Pd3V2S8, two-dimensional crystal
functional: HSE
IP: 7.62 eV

orthorhombic ordered CdS0.6Se0.4 (100) surface in Imm2, 8.4 Å thick layer
functional: HSE
surface energy σ: 0.35 J/m2

tetragonal magnesium selenate (MgSeO4) in I-4, (100) facet, 5.4 Å thick layer
functional: GGA-PBEsol
IP: 8.25 eV

Li2TiF6 in P-31m
functional: GGA-PBEsol
incompressibility: 61 GPa

pyrite-type iridium disulfide
functional: r²SCAN
volume: 15.6 Å3/atom
experimental value: IrS2 (Pnma): volume = 16.54 Å³/atom (diffraction)

orthorhombic Cd3S2Se in Pmn2_1
functional: r²SCAN
a-axis length: 4.215 angstrom
unit cell dimension b: 12.67 angstrom
lattice constant c: 5.952 angstrom

orthorhombic Pt2Cu3Zn3 in Pmmm
functional: r2SCAN+SOC
near-Fermi-level density of states (DOS, window half-width ≈ 0.4 eV): 0.282 states/eV per atom

monoclinic Pb6S5Te in C2/m
functional: r²SCAN
a-axis length: 7.423 angstrom
unit cell dimension b: 12.93 angstrom
lattice constant c: 7.440 angstrom

cubic Cs2KRhF6 in Fm-3m, neutral Cs antisite on the K site (Cs(K)), 40-atom supercell, referenced to the pure elements
functional: MACE-MPA-0 (machine-learned potential)
formation enthalpy: 0.91 eV

hexagonal PtZn2Al in P6_3/mmc, neutral Pt antisite on the Zn site (Pt(Zn)), supercell of 32 atoms
functional: r²SCAN
near-Fermi-level density of states (DOS, window half-width ≈ 0.4 eV): 0.241 states/eV per atom

hexagonal zinc telluride (ZnTe) in P6_422, (11-20) facet, 9.2 Å thick layer
functional: HSE
computed band-gap energy: 1.31 eV
experimental value: bulk ZnTe (F-43m): band gap = 2.26 eV

tetragonal ordered Cs0.5K0.5MgSb in P4mm
functional: r²SCAN
harmonic mean of the directional hole effective masses: 0.527 m_0
G_Hill: 11.59 GPa
E_VRH: 28.79 GPa
elastic stiffness constant C11: 51.82 GPa
elastic stiffness constant C12: 6.15 GPa
elastic stiffness constant C13: 10.76 GPa